Calculated properties

* BiPO4 in Cmcm, 4 GPa: PET-OMAD-S (machine-learned potential) volume 12.8 Å³ per atom; vs measured: BiPO4 (P21/m) at ambient pressure: volume = 13.44 Å³/atom (diffraction)
* In2Al2N3Sb in Cm: PBEsol volume 17.0 Å³ per atom
* GaAlB2Sb4 in Pmm2, +2% isotropic strain within the (001) plane: AM05 volume 23.7 Å³ per atom
* NbP2 in C2/m: r²SCAN volume 16.1 Å³ per atom
* BaSnF6 in Fm-3m: r²SCAN volume 23.7 Å³ per atom
* Sr3CaMg2 in P4/mmm: AM05 volume 39.6 Å³ per atom
* VTaNb in P3m1: PBEsol volume 16.2 Å³ per atom
* ZrRuRhGa in F-43m: BEEF-vdW volume 15.8 Å³ per atom
* In4Al3As2Sb5 in R3m, +2% uniaxial strain parallel to [0001]: r²SCAN volume 31.1 Å³ per atom
* BeZn3S2Se2 in Cmm2, -0.5% isotropic strain within the (001) plane: r²SCAN volume 19.6 Å³ per atom
* AgAuIn2 in P4/mmm, at 10 GPa: MACE-MPA-0 (machine-learned potential) volume 18.9 Å³ per atom
* Sc2InGaN4 in Pm: PBE0 volume 13.8 Å³ per atom
* Ti2TaMo3 in Cmmm, +2% uniaxial strain parallel to [100]: PBEsol volume 15.7 Å³ per atom
* HfSnO4 in Cmmm: r²SCAN volume 12.4 Å³ per atom
* Ba3Hf3Sb5P in Cm: optPBE-vdW volume 31.3 Å³ per atom
* Ti4S5Te3 in P3m1: r²SCAN+D3(BJ) volume 22.3 Å³ per atom
* Zr3S2Se4 in P-3m1, -2% biaxial strain in the (0001) plane: r²SCAN+rVV10 volume 23.9 Å³ per atom
* Li2CdSnS4 in I-42m, +1.5% isotropic strain within the (001) plane: PBEsol volume 22.4 Å³ per atom; vs measured: unstrained Li2CdSnS4 (Pmn21): volume = 22.48 Å³/atom (296 K, diffraction)
* ThOF2 in Pmmn: SevenNet-0+D3(BJ) (machine-learned potential) volume 12.6 Å³ per atom
* CaMg2Sb2 in P-3m1, +0.5% uniaxial strain parallel to [11-20]: r²SCAN volume 28.6 Å³ per atom; vs measured: unstrained CaMg2Sb2 (P-3m1): volume = 28.51 Å³/atom (diffraction)
* Cd8S3Se5 in R3m: r²SCAN volume 27.5 Å³ per atom
* ZrGe in Fm-3m: LDA volume 19.4 Å³ per atom
* SrCaAuP in F-43m: LDA volume 22.7 Å³ per atom
* SrLaO4 in Cm, +1.5% biaxial strain in the (100) plane: SOGGA volume 15.9 Å³ per atom
* KCaYF6 in P-6: WC volume 13.0 Å³ per atom
* Ti6Mo3WAl2 in I4mm: EAM (force field) (remark: doubtful: it relaxed to a cell whose proportions differ from the given one's by over 8%) volume 16.9 Å³ per atom
* D022 TaAl3 in I4/mmm, +2% isotropic strain within the (001) plane: HSE06 volume 16.2 Å³ per atom; vs measured: unstrained TaAl3 (I4/mmm): volume = 15.75 Å³/atom (293 K, diffraction)
* Pd in R-3m: MEAM (force field) volume 14.7 Å³ per atom; vs measured: Pd (Fm-3m): volume = 14.71 Å³/atom (diffraction)
* MoRu3Si4 in R3: HSE06 volume 13.1 Å³ per atom
* CaYZn2 in Fm-3m: SevenNet-l3i5 (machine-learned potential) volume 23.6 Å³ per atom
* Zn6Se5Te in P3m1: r²SCAN+rVV10 volume 23.4 Å³ per atom
* RbCsBr2 in R-3m: PET-OMat-S (machine-learned potential) volume 46.8 Å³ per atom